DFT results

When Ca2Au2Pb in P4/mbm is calculated with DFT-PBEsol, the a-axis lattice constant is 7.918 Å, the c lattice constant is 3.858 Å, the calculated density is 9.354 g/cc, the average nearest-neighbour interatomic distance is 2.931 Å and the shortest interatomic distance d$_{min}$ is 2.782 Å. As measured, Ca2Au2Pb (P4/mbm) has a = 8.038, c = 3.825 Å (293 K, diffraction).
When Mn in Fm$\bar{3}$m is calculated with DFT-PBEsol, the bulk modulus B$_{0}$ is 311 GPa. As measured, Mn (α, I-43m) has a bulk modulus of 120 GPa.
When the (010) facet of AlBGaInSb$_{4}$ in Cm (10.7 Å thick) is calculated with DFT (LDA), the E$_{vac}$ − E$_{CBM}$ is 4.3 eV.
We ran DFT (LDA) on a sheet of BiSbSe3 in C2/m (1 layer) and found that its ionisation energy is 5.9 eV.